Task: estimate the r²SCAN+D3(BJ)-ATM result for Rb$_{2}$TeBrCl$_{5}$ (space group Cm).
Answer: mean electronic relative permittivity 3.240 and long-wavelength refractive index (mean over directions) 1.800

Q: What does GGA-PBEsol give for Be$_{6}$TeO$_{5}$ (space group P31m)?
A: The formation energy is -2.04 eV/atom.

Q: What does GGA-PBEsol give for WHfVC$_{3}$ (space group P-3m1)?
A: The volume is 10.3 Å³/atom.

Q: What does r2SCAN meta-GGA give for rock-salt HfC?
A: The formation energy is -1.14 eV/atom.
Measurements on it find a formation enthalpy of -208 kJ/mol (fcc metal sublattice, 298 K).

Task: estimate the GW (G0W0 from HSE06) result for chalcopyrite GaAgSe$_{2}$ (under uniaxial strain of +0.8% in the [110] direction).
Answer: computed smallest direct gap 1.688 eV
In experiments on unstrained GaAgSe2 (chalcopyrite, I-42d), the band gap is 1.8 eV (298 K, direct).

Task: estimate the HISS+SOC result for In$_{2}$CF$_{2}$ (space group P-3m1).
Answer: computed band gap 1.03 eV

Q: What does HLE17 give for NiCu$_{2}$SiO$_{4}$ (space group P2/m) (under uniaxial strain of +1.6% in the [001] direction)?
A: The largest spin moment on one atom is 1.548 μB.

Task: estimate the modified Tersoff (force field) result for hexagonal diamond Si (ε$_{biax}$ = +1.5% in the (10-10) plane).
Answer: volume 20.5 Å³/atom
Experimentally, unstrained Si (Fd-3m) has a volume of 20.02 Å³/atom (298 K, diffraction).

Q: What does GGA-PBEsol give for ordered In$_{0.75}$Al$_{0.25}$P$_{0.5}$As$_{0.5}$ (space group Cmm2)?
A: The lowest optical phonon at the zone centre (negative if imaginary) is 53.66 cm⁻¹, the mean lattice thermal conductivity at 300 K is 16.82 W/(m K) and the mean lattice thermal conductivity at 300 K with a single isotope of each element is 16.85 W/(m K).

Task: estimate the PET-MAD-S 1.6+D3(BJ) (machine-learned potential) result for GaSF (space group P3m1).
Answer: volume 19.1 Å³/atom

Task: estimate the PBEsol+D3(BJ) result for AlN (space group R3m).
Answer: computed band gap 3.69 eV
Measurements on AlN (P63mc) find a band gap of 6.02 eV.

Task: estimate the HLE16 result for MnVK$_{2}$F$_{6}$ (space group Fm-3m) (remark: doubtful).
Answer: mean electron effective mass 2.61 m_e

Task: estimate the HSE06 hybrid DFT result for ordered Y$_{2}$Sc$_{0.5}$Al$_{0.5}$N$_{3}$ (space group C2/m).
Answer: highest zone-centre vibration of the computed cell 629.4 cm⁻¹

Q: What does BLYP give for A15 V3Au (space group Pm-3n)?
A: The density of states within about 0.2 eV of the Fermi level is 1.888 states/eV per atom.

Task: estimate the HISS result for ordered Hg$_{0.8}$Zn$_{0.2}$S$_{0.8}$Se$_{0.2}$ (space group R3m).
Answer: computed smallest direct gap 1.088 eV

Task: estimate the PET-OMAD-S (machine-learned potential) result for MgZnO2 (space group I41/amd).
Answer: volume 9.5 Å³/atom